monoclinic Nb$_{2}$O$_{5}$ in C2/m; HSE06; theoretical smallest valence-to-conduction band gap at the same k-point 4.285 eV; vs experiment: Nb2O5 (orthorhombic T-phase, Pbam): band gap 3.42 eV (powder, UV-vis spectroscopy)
tetragonal TaSiC$_{2}$ in P$\bar{4}$m2; PET-MAD-S 1.6 (machine-learned potential); formation energy from the elements 0.0 eV per atom
trigonal Cd$_{4}$HgZnTe$_{6}$ in P3m1; r2SCAN (remark: without LO-TO splitting); maximum zone-center phonon frequency (no LO-TO splitting) 181 cm-1
tetragonal TaVGe in I4/mmm; PBEsol; theoretical electronic band gap 0.0 eV
tetragonal UPt$_{2}$In in I4/mmm, ε$_{biax}$ = +2% in the (001) plane; OFR2; DOS near E$_{F}$ (about ±0.4 eV) 1.235 states/eV per atom; largest single-site spin moment (m$_{max}$) 1.873 μB
trigonal ordered In$_{0.5}$Al$_{0.5}$N in P$\bar{3}$m1; AFQMC; cohesion energy 4.471 eV per atom
orthorhombic Mn$_{3}$AlB$_{4}$ in Pmmm; PBEsol; cell volume per atom 8 Å^3/atom
MnFePtPd in Imm2; optB88-vdW (remark: doubtful: it includes the strain energy of another functional's geometry); formation energy from the elements -0.1 eV per atom
monoclinic WTiTe$_{4}$ in Cm; HSE03; theoretical electronic band gap 0.0 eV
NdCuIn3 in I4mm; MACE-MPA-0 (machine-learned potential); cell volume per atom 24 Å^3/atom
cubic FeCoAl$_{4}$O$_{8}$ in F$\bar{4}$3m; MACE-MPA-0 (machine-learned potential) (remark: not the ground state); polycrystalline P-wave velocity 8.356 km s⁻¹; shear sound speed (polycrystalline) 4.329 km s⁻¹; Debye temperature derived from elastic moduli 671.4 K
orthorhombic CsKBi$_{3}$ in Fmmm; MVS; DOS near E$_{F}$ (about ±0.2 eV) 0.157 states/eV per atom
CsHg2GaTe4 in I222, on the lattice of CsHg2InTe4; HSE06; theoretical electronic band gap 2.1 eV
hexagonal PtZn$_{2}$Al in P6$_{3}$/mmc; LAK; DOS near E$_{F}$ (about ±0.2 eV) 0.212 states/eV per atom
CO2 in Pbcn, at 4 GPa; r2SCAN+D3(BJ) (remark: doubtful); harmonic average of the effective mass of holes over crystal directions 2.219 m_e
anatase (TiO$_{2}$); HSE06; a 3.763 Å; c lattice constant 9.601 Å; ρ 3.903 g/cc; avg. NN distance r$_{NN}$ 1.928 Å; shortest O–neighbor distance in the first coordination shell 1.928 Å; d$_{max}$ from O to its first coordination shell 1.979 Å; vs experiment: a = 3.793, c = 9.512 Å (anatase), density 3.9 g/cm³ (anatase)
Ti4Mo3 in C2/m, -1.5% biaxial strain in the (100) plane; EAM (force field); strain energy E$_{s}$ 7.032 meV per atom; average in-plane stress (σ$_{xx}$ + σ$_{yy}$)/2 (tensile > 0) -4.583 GPa
orthorhombic NbV$_{2}$Ge$_{6}$ in C222, ε$_{biax}$ = -0.75% in the (010) plane; r2SCAN; DOS near E$_{F}$ (about ±0.2 eV) 0.509 states/eV per atom; strain energy E$_{s}$ 2.128 meV per atom; average in-plane stress (σ$_{xx}$ + σ$_{yy}$)/2 (tensile > 0) -2.857 GPa
trigonal VPtS$_{3}$Se in P3m1, spin-polarized, FM; M06-SX; largest single-site spin moment (m$_{max}$) 1.408 μB
HfRhIn5 in P4/mmm, at 0.5 GPa; r2SCAN; a 4.562 Å; c lattice constant 7.220 Å; ρ 9.457 g/cc; avg. NN distance r$_{NN}$ 2.837 Å; shortest Rh–neighbor distance in the first coordination shell 2.729 Å; d$_{max}$ from Rh to its first coordination shell 2.729 Å
orthorhombic ordered MgHf$_{0.5}$Zr$_{0.5}$RhGa in Fmm2; WC (remark: doubtful: it includes the strain energy of another functional's geometry); energy difference ΔE with respect to the P$\bar{4}$m2 arrangement having 100% dissimilar-atom pairs 29.33 meV per atom
Mg4Co8Al3Si in Pm-3m; HSE06; theoretical electronic band gap 0.0 eV
ScBiSe3 in P21/m; HSE12; theoretical smallest valence-to-conduction band gap at the same k-point 2.118 eV
cubic VCoGe in P$\bar{4}$3m; PET-OMat-S (machine-learned potential); shear sound speed (polycrystalline) 3.139 km s⁻¹; Debye temperature derived from elastic moduli 427.4 K
BaMnO3 in P-3m1; r2SCAN (remark: not the ground state; doubtful); effective mass of electrons 1.95 m_e
ScPtNiGe2 in I-4m2; r2SCAN; DOS near E$_{F}$ (about ±0.2 eV) 0.730 states/eV per atom
trigonal Ag$_{2}$Al$_{3}$ in P$\bar{3}$m1; PET-OMAD-S (machine-learned potential); cell volume per atom 18 Å^3/atom
monoclinic ordered Si$_{0.5}$Ge$_{0.5}$O$_{2}$ in P2$_{1}$; r2SCAN; cell volume per atom 14 Å^3/atom
tetragonal SrCoHgGa$_{2}$ in P4/mmm; revTPSS; reflectance R at λ = 589 nm 56.00 %; k at 589 nm 3.365; refractive index n (λ = 193 nm) 0.942; k at 193 nm 1.886
Ta3NbO10 in Cm, +0.8% biaxial strain in the (001) plane; HSE06; d$_{max}$ from O to its first coordination shell 2.184 Å; lattice strain Δd/d$_{0}$ of the (001) planes -0.484 %
B6As5Sb in Cm; r2SCAN (remark: doubtful); effective mass of electrons 0.29 m_e
beta-CsSnBr$_{3}$, +3% biaxial strain in (001), no Poisson relaxation; HSE06; theoretical electronic band gap 1.4 eV